First-principles data

| Compound | Symmetry | Theory | Remark | Result | observed |
|---|---|---|---|---|---|
| CoSn on an a-HfO₂ substrate | - | r²SCAN | a learned potential made the glass | work function of the parted electrode 4.36 eV; unrelaxed work of separation 0.429 J/m² | - |
| Pnnm CaCl2(010) on R-3c Al2O3(0001) | - | r2SCAN+rVV10 | - | work of separation 0.984 J/m²; shortest distance across 2.19 Å; interface dipole 1.91 eV | - |
| cubic GeTe (110) on top of monoclinic HfS₃ (001) | - | r2SCAN+rVV10 | - | work of separation 0.278 J/m²; shortest distance across 3.53 Å; interface dipole -0.124 eV | - |
| tetragonal Cu₂HgSiTe₄ (001)/monoclinic Li₃TaO₄ (001) | - | r2SCAN+rVV10 with HSE06 band edges | - | valence offset (film less substrate) 3.21 eV; conduction offset (film less substrate) -2.26 eV | - |
| orthorhombic Cd₄OS₃ | Pmn2₁, No. 31 | r²SCAN | - | volume 22.7 Å³ per atom | - |
| B2 CoTi | Pm3̄m, No. 221 | r²SCAN | - | bulk modulus 160 GPa | bulk modulus 154 GPa |
| Fm-3m HfO2(110) on F-43m NbRuSb(110) | - | r2SCAN+rVV10 with HSE06 band edges | - | valence offset (film less substrate) -3.30 eV; conduction offset (film less substrate) 1.13 eV | - |
| trigonal Se (101̄0) on top of tetragonal CaO₂ (001) | - | r2SCAN+rVV10 | - | work of separation 0.314 J/m²; shortest distance across 2.87 Å; interface dipole 0.298 eV | - |
| Nowotny–Juza LiZnN (110) on top of cubic AlP (110) | - | r2SCAN+rVV10 | - | work of separation 1.41 J/m²; shortest distance across 1.75 Å; interface dipole -2.12 eV | - |
| zinc-blende BN (110)/orthorhombic MoO₃ (100) | - | r2SCAN+rVV10 with HSE06 band edges | - | valence offset (film less substrate) 1.93 eV; conduction offset (film less substrate) 4.52 eV | - |
| MoTeS on Mo0.25W0.75Se2 | - | HSE06 with r2SCAN's spin-orbit shift | - | theoretical lower sheet's gap 1.74 eV; theoretical upper sheet's gap 1.49 eV | - |
| chalcopyrite AgGaTe₂ (101)/cubic HfO₂ (111) | - | r2SCAN+rVV10 with HSE06 band edges | - | valence offset (film less substrate) 3.46 eV; conduction offset (film less substrate) -0.914 eV | - |
| interface between Tb and In₂AsP (110) | - | r2SCAN with HSE06 band edges | this method failed a lab check: a barrier's change between two contacts on one III–V crystal; this method failed a lab check: a barrier's change between two nitrides or other such compounds on Si or Ge; 4f levels left out | electron barrier -0.143 eV; hole barrier 0.893 eV | - |
| bilayer with MgBr₂ on top of SnS | - | HSE06 with r2SCAN's spin-orbit shift | - | theoretical lower sheet's gap 2.13 eV; theoretical upper sheet's gap 5.90 eV | - |
| monoclinic NbSe₃ (001) on top of cubic CoGa (110) | - | r2SCAN+rVV10 | - | work of separation 1.20 J/m²; shortest distance across 2.36 Å | - |
| P63/mmc MoSe2(0001) on P-6m2 GaSe(0001) | - | r2SCAN+rVV10 | - | work of separation 0.260 J/m²; shortest distance across 3.63 Å; interface dipole 0.0411 eV | - |
| tetragonal calcium tungsten oxide | - | r²SCAN | - | shear modulus 38 GPa; Young's modulus 100 GPa | shear modulus 37.23 GPa (tetragonal, 293 K, Hill average of measured adiabatic single-crystal elastic constants), Young's modulus 96 GPa |
| I4/mcm Hf2Si(001) on I-42m V3S(110) | - | r2SCAN+rVV10 | - | work of separation 3.42 J/m²; shortest distance across 2.57 Å; contact potential 0.669 eV | - |
| Pbam Y4C5(110) on Fm-3m Cu(111), fit 3 | - | r2SCAN+rVV10 | - | work of separation 2.24 J/m²; shortest distance across 1.94 Å; contact potential -1.35 eV | - |
| R-3c Ti2O3(01-12) on F-43m ZnSe(110) | - | r2SCAN+rVV10 | this method failed a lab check: work of separation | work of separation 0.474 J/m² | - |
| F-43m GaP(100) on Fm-3m TmN(100) | - | r2SCAN+rVV10 with HSE06 band edges | 4f levels left out | valence offset (film less substrate) 0.516 eV; conduction offset (film less substrate) 1.79 eV | - |
| SrGeO₃/CaSnO₃ heterojunction, (001) orientation, at the in-plane lattice constant of SrTiO₃ | - | a dielectric-dependent hybrid + SOC | this method failed a lab check: barrier for electrons | electron barrier from the first layer into the second 2.21 eV | - |
| Mo0.5W0.5Te2 on GeH | - | r2SCAN+rVV10 | - | binding energy 9.91 meV/Å²; spacing 2.90 Å; interface dipole -0.00434 eV | - |
| zinc-blende ZnS | F4̄3m, No. 216 | r²SCAN | - | density 4.13 g/cm³; energy above competing phases -599 meV/atom; cohesive energy 3.19 eV/atom | density 4.08 g/cm³ (zincblende, theoretical (fully dense)), cohesive energy 609 kJ/mol (zinc blende) |
| monoclinic Ba₃P₁₄ (101̄) on top of tetragonal Si₃Ge (112) [diamond structure (110)] | - | r2SCAN+rVV10 | - | work of separation 0.619 J/m²; shortest distance across 2.26 Å; interface dipole -1.24 eV | - |
| cubic Bi₄Si₃O₁₂ (110)/t-HfO₂ (100) | - | r2SCAN+rVV10 with HSE06 band edges | - | valence offset (film less substrate) 0.105 eV; conduction offset (film less substrate) -1.37 eV | - |
| rhombohedral CaCO₃ (101̄4)/monoclinic AsS₂ (100) | - | r2SCAN+rVV10 with HSE06 band edges | - | valence offset (film less substrate) -1.49 eV; conduction offset (film less substrate) 3.60 eV | - |
| Pm-3m KMgF3(110) on P63cm YInO3(11-20) | - | r2SCAN+rVV10 with HSE06 band edges | - | valence offset (film less substrate) -3.61 eV; conduction offset (film less substrate) 2.61 eV | - |
| Chevrel-phase Mo₃Te₄ | - | r²SCAN | - | volume 26.4 Å³ per atom | volume 24.94 Å³/atom (293 K, diffraction) |
| tetragonal bismuth copper oxytelluride(100) | P4/nmm, No. 129 | GGA-PBEsol | - | work function 3.74 eV | - |
| rhombohedral Bi₄Se₃ (0001)/chalcopyrite CaGeN₂ (110) | - | r2SCAN+rVV10 with HSE06 band edges | this method failed a lab check: a barrier's change between two metals on one substrate | electron barrier 2.60 eV; hole barrier 1.41 eV | - |
| bilayer with BiOCl on top of ZrSe₂ | - | r2SCAN+rVV10 with HSE06 band edges | - | electron barrier from the lower sheet into the upper 0.268 eV | - |